Computed values

PET-MAD-S 1.6 (machine-learned potential) predicts that Hf2C (space group P-3m1) has an enthalpy of formation of -0.77 eV atom⁻¹.
r²SCAN gives InB3P4 (space group Cm, No. 8) a mass per unit volume of 3.833 g/cm³, a mean nearest-neighbour (NN) spacing of 2.034 Å, an a-axis lattice constant of 11.46 Å, a cell parameter along the b axis of 3.395 Å, a c lattice constant of 6.116 Å and a conventional unit cell angle β of 99.09 degrees.
r²SCAN predicts that MoTa2CO2 (space group Pm, No. 6) has a mass per unit volume of 11.91 g/cm³, a mean nearest-neighbour (NN) spacing of 2.069 Å, an a-axis lattice constant of 4.897 Å, a cell parameter along the b axis of 2.933 Å, a c lattice constant of 5.428 Å and a conventional unit cell angle β of 116.2 degrees.
GFN1-xTB (tight binding) predicts that γ-Si3N4 (space group Fd-3m) (+3% uniaxial strain along [111]) has an elastic strain energy of 11.80 meV per atom and a uniaxial stress (tension positive) of 13.86 GPa.
PET-OMAD-S (machine-learned potential) gives chalcopyrite AgAlS2 (space group I-42d) (-1.2% biaxial strain in the (001) plane) an atomic volume of 20.6 Å3/atom. Measurements on unstrained AgAlS2 (I-42d) find a volume of 20.80 Å³/atom (diffraction).
r²SCAN gives Al3Pt4Ge (space group Pm, No. 6) (remark: doubtful: the cell and its end members may not have kept one structure) an alloy formation enthalpy from the Pnma parent compounds PtGe and PtAl of -11.68 meV per atom.
LDA gives AuPt2Y2Ca (space group I4mm, No. 107) a DOS near EF (about ±0.4 eV) of 0.566 states/eV per atom.
optB88-vdW predicts that Al2CuNi (space group P3m1, No. 156) has a computed band gap Eg of 0.00 eV.
GGA-PBEsol gives B3PAsSb (space group Cm, No. 8) (+0.8% [100] uniaxial strain) a softest optical mode frequency at q = 0 (negative if unstable) of 146.3 cm^-1, an orientation-averaged phonon thermal conductivity at 300 K of 147.6 W/m·K and a directionally averaged lattice thermal conductivity at 300 K without isotope scattering of 168.9 W/m·K.
MACE-MPA-0 (machine-learned potential) gives HfTeH2 (space group Pmn21, No. 31) an enthalpy of formation of -0.58 eV atom⁻¹.
HSE predicts that Al2GaAs2P (space group Cm, No. 8) has a computed band gap Eg of 2.08 eV.
GGA-PBEsol predicts that ScAgFr2Br2Cl4 (space group I4/mmm, No. 139) has a static εr of 11.0.
SevenNet-0 (machine-learned potential) predicts that Al3W3NbTa2Ti3 (space group Imm2, No. 44) has a B0 of 158 GPa.
HSE predicts that In2ScAlN4 (space group I4/mmm, No. 139) (P = 8 GPa) has a computed minimum vertical band gap of 3.223 eV.
GGA-PBEsol predicts that NaHS (space group P21/m, No. 11) has an enthalpy of formation of -0.71 eV atom⁻¹. When NaHS (R-3m) is measured, the formation enthalpy is -236.4 kJ/mol (298 K).
MACE-MPA-0 (machine-learned potential) gives CoCu2Al3 (space group C2/m) an atomic volume of 12.5 Å3/atom.